Calculated properties

Crystal	Symmetry	System	Method	Remark	Result	expt.
monoclinic Cr3Fe4LuO12	C2/m	-	DFT-r2SCAN	-	total magnetic moment per atom 0.15 μB/atom	-
cubic Rb2Se	-	at 1 GPa	CHGNet 0.3.0 (machine-learned potential)	-	mean atomic volume 41.9 A^3/atom	Rb2Se (Fm-3m) at ambient pressure: volume = 42.97 Å³/atom (diffraction)
rhombohedral InN4Sc3	R-3m	-4.5% uniaxial strain along [0001], other dimensions held	DFT-PBEsol	-	mean nearest-neighbour distance 2.213 Å; shortest N–neighbor distance in the first coordination shell 2.194 Å; maximum distance from N to its first-shell neighbors 2.268 Å	-
B2 GaRu	-	-	DFT-r2SCAN	-	stiffness matrix element C44 123.0 GPa; Voigt-Reuss-Hill Poisson ratio ν_VRH 0.304; longitudinal wave velocity of the polycrystalline aggregate 5.895 km/s; polycrystalline transverse sound velocity 3.130 km/s; Debye temperature Θ_D from the average sound velocity 437.1 K	-
MoPt2-type VPt2	Immm	-	DFT-PBE	-	enthalpy of formation -0.56 eV/atom	formation enthalpy = -111.6 kJ/mol (direct synthesis calorimetry at 1473 K)
rhombohedral BiTe2Tl	R-3m	-	PW91	-	stiffness matrix element C11 60.24 GPa	-
tetragonal CoNiRuSi6	I4mm	-	DFT-PBE	-	mean atomic volume 13.7 A^3/atom	-
SiO2	I41/amd	-0.8% uniaxial strain along [100]	BKS (force field)	without LO-TO splitting	maximum zone-center phonon frequency (no LO-TO splitting) 1022 cm^-1	unstrained SiO2 (P42/mnm): highest zone-centre phonon = 966.2 cm⁻¹ (Raman)
Ruddlesden-Popper HfO4Sr2	I4/mmm	at 4 GPa	HSE06@PBE	-	calculated min. direct gap 5.649 eV	-
orthorhombic Ni3PtSi4	Cmmm	on the lattice of PtNi3Al4	DFT-PBE	-	calculated energy gap 0.00 eV	-
monoclinic N4PSc4Ti	Cm	-4.5% biaxial strain in the (100) plane	DFT-PBEsol	-	density of electronic states g(E) within roughly 0.2 eV on either side of the Fermi level 0.206 states/eV per atom; strain energy per atom 62.95 meV per atom; ⟨σ_∥⟩ (tension positive) -19.02 GPa	-
trigonal MoS3TaTe	P3m1	-	PBE+D3(BJ)	-	density of electronic states g(E) within roughly 0.2 eV on either side of the Fermi level 0.526 states/eV per atom	-
hexagonal N8Si3Zr3	P-6	-	DFT-PBE	doubtful: it includes the strain energy of another functional's geometry	enthalpy of formation -1.11 eV/atom	-
costibite CoSbS	Pmn21	at 7.5 GPa	PET-OMat-S (machine-learned potential)	-	mean atomic volume 16.3 A^3/atom	CoSbS (Pmn21) at ambient pressure: volume = 17.15 Å³/atom (diffraction)
orthorhombic CoCuGe2	Pmn2_1	-	SevenNet-0 (machine-learned potential)	-	mean atomic volume 13.9 A^3/atom	-
triclinic CdF12Pt2Zn	P-1	-4.5% biaxial strain in the (001) plane, other dimensions held	PBE+rVV10L	doubtful	electron effective mass 3.22 m0	-
trigonal In2PSb	P3m1	P3m1 order with 38% unlike pairs	PBE+D3(BJ)	doubtful: it includes the strain energy of another functional's geometry	enthalpy of formation -0.05 eV/atom	-
tetragonal Co4Fe5Ni3Pt2	P4mm	+3% uniaxial strain along [001], other dimensions held	SevenNet-l3i5 (machine-learned potential)	doubtful: it relaxed to a cell whose proportions differ from the given one's by over 8%	strain energy per atom 5.723 meV per atom; uniaxial stress σ (positive in tension) 4.638 GPa	-
B2 MnRh	-	-	DFT-r2SCAN	-	total magnetic moment per atom 2.07 μB/atom	-
rhombohedral MgO2Zn	R3m	-2.25% biaxial strain in the (10-10) plane, other dimensions held	HSE06@PBE	-	calculated energy gap 3.58 eV	Mg0.5Zn0.5O (alloy): band gap = 4.5 eV (film, metastable solid solution)
tetragonal BaO6PbSnTi	P4/nmm	-	TPSS	doubtful	electron effective mass 0.48 m0	-
trigonal MoSe4Sn	P-3m1	-	TPSS	doubtful	density of electronic states g(E) within roughly 0.2 eV on either side of the Fermi level 0.284 states/eV per atom	-
monoclinic CdO6Zn5	Cm	-	DFT-PBEsol	-	mean atomic volume 12.5 A^3/atom	-
rhombohedral Al2AsP	R3m	at 3 GPa	GFN1-xTB (tight binding)	-	mean atomic volume 20.6 A^3/atom	-
Bi2S3	-	freestanding sheet, -1% biaxial strain in its plane	DFT-r2SCAN	without LO-TO splitting	maximum zone-center phonon frequency (no LO-TO splitting) 297 cm^-1	-
trigonal Al10NbW	P312	+2% biaxial strain in the (0001) plane	DFT-r2SCAN	-	calculated energy gap 0.00 eV	-
cubic CsF3Tl	Fm-3m	+0.8% biaxial strain in the (110) plane	HSE06@PBE	-	calculated min. direct gap 3.883 eV	-
tetragonal Al8Cu4Y	I4/mmm	-1.5% uniaxial strain along [110]	DFT-PBE	-	avg. transverse strain ε_T 0.364 %	-
Se4SnV	-	freestanding sheet, +2% uniaxial strain along a shortest lattice vector, other dimensions held	DFT (LDA)	-	density of electronic states g(E) within roughly 0.2 eV on either side of the Fermi level 0.469 states/eV per atom	-
alpha′-CoFe	-	-	r2SCAN+rVV10	-	enthalpy of formation -0.23 eV/atom	-
NaLaZr2O6	P4/mmm	at 2 GPa	SevenNet-0 (machine-learned potential)	-	mean atomic volume 14.2 A^3/atom	-
InP	-	+2% biaxial strain in the (001) plane, other dimensions held	rev-vdW-DF2	doubtful: the gap is so narrow that the bands may be crossed or inverted	calculated energy gap 0.13 eV	unstrained InP (zincblende, F-43m): band gap = 1.29 eV (300 K)